According to HSE06@PBE, hexagonal Na3Sb in #194 (under an applied pressure of 1 GPa) has a computed smallest valence-to-conduction band gap at the same k-point of 1.162 eV. As measured, Na3Sb (hexagonal, Na3As type, P63/mmc) has a band gap of 1.1 eV (n-type).

According to PBE+rVV10L, cubic CaFH in #216 has a computed smallest valence-to-conduction band gap at the same k-point of 5.019 eV.

According to PBE0@PBE, wurtzite FLi (ε_biax = -1% in the (11-20) plane) has a computed smallest valence-to-conduction band gap at the same k-point of 10.67 eV. When unstrained FLi (Fm-3m) is measured, the band gap is 14.2 eV (bulk).

At the PBEsol level, InSc3Al2N6 in P3m1 (on the lattice of InGa3Al2N6) shows a computed smallest valence-to-conduction band gap at the same k-point of 1.985 eV.

According to RPBE, cubic BiBr6CuK2 in #225 has a computed smallest valence-to-conduction band gap at the same k-point of 1.528 eV.

At the GW (G₀W₀@PBE) level, tetragonal KMgSb in #129 shows a computed smallest valence-to-conduction band gap at the same k-point of 1.962 eV.

According to rVV10, Cd3Sn2MgO6 in P4mm (at 3 GPa) (remark: doubtful: the gap is so narrow that the bands may be crossed or inverted) has a computed smallest valence-to-conduction band gap at the same k-point of 0.414 eV.

According to HSEsol, wurtzite SZn (initially wurtzite) has a computed smallest valence-to-conduction band gap at the same k-point of 3.393 eV. Measurements on it find a band gap of 3.91 eV (2H, 2 K, gap at Gamma).

According to HSE06, tetragonal ordered PbZr0.5Ti0.5O3 in #99 has a computed smallest valence-to-conduction band gap at the same k-point of 3.447 eV.

According to LDA, tetragonal CO4Si in #109 has a computed smallest valence-to-conduction band gap at the same k-point of 4.936 eV.

According to HSE06@PBE, B6P in R-3m (at 3 GPa) has a computed smallest valence-to-conduction band gap at the same k-point of 3.489 eV.

According to PBEsol, monoclinic InN4Sc2Y in #10 (ε_biax = +3.6% in the (001) plane) has a computed smallest valence-to-conduction band gap at the same k-point of 0.612 eV.

According to PBE, monoclinic CsInTe3 in #14 has a computed smallest valence-to-conduction band gap at the same k-point of 1.075 eV.

At the PBEsol level, eulytine (Bi4O12Si3) (+1.6% uniaxial deformation along [001], cell otherwise fixed) shows a computed smallest valence-to-conduction band gap at the same k-point of 3.991 eV. Experiment gives unstrained Bi4O12Si3 (I-43d) an optical gap of 4.35 eV (single crystal, transmission cut-off wavelength).

According to HSE06, cubic AgO3V in #227 has a computed smallest valence-to-conduction band gap at the same k-point of 2.240 eV.

According to HSE06@PBE, a sheet of C2NbSb (+2.4% in-plane uniaxial strain perpendicular to the shortest lattice vector, other dimensions fixed) has a computed smallest valence-to-conduction band gap at the same k-point of 2.305 eV.

At the HSEsol level, orthorhombic ordered Si0.5Ge0.5O2 in #65 shows a computed smallest valence-to-conduction band gap at the same k-point of 5.068 eV.

At the HSE06@PBE level, trigonal ordered Cd0.5Zn0.5S in #156 (under biaxial strain of -3% in the (11-20) plane, other dimensions fixed) shows a computed smallest valence-to-conduction band gap at the same k-point of 2.605 eV.

At the r2SCANh level, 3R-MoS2 in R3m shows a computed smallest valence-to-conduction band gap at the same k-point of 2.369 eV.

According to GLLB-SC, ferroelectric LiTaO3 in R3c (+1% biaxial strain in the (0001) plane) has a computed smallest valence-to-conduction band gap at the same k-point of 6.250 eV. When unstrained LiTaO3 (R3c) is measured, the smallest direct gap is 4.9 eV (298 K).

According to PBEsol, rhombohedral CdPbTe2 in #160 has a computed smallest valence-to-conduction band gap at the same k-point of 1.219 eV.

According to PBEsol0, Au2O in Pn-3m has a computed smallest valence-to-conduction band gap at the same k-point of 1.951 eV.

At the PBE level, tetragonal Ba2O6PbZr in #123 shows a computed smallest valence-to-conduction band gap at the same k-point of 0.939 eV.

At the r2SCAN+D3(BJ) level, InTe in R3m (on the lattice of InSe) shows a computed smallest valence-to-conduction band gap at the same k-point of 1.660 eV. Experimentally, unstrained InTe (tetragonal TlSe-type, I4/mcm) has a band gap of 0.4 eV (77 K, scanning tunnelling spectroscopy).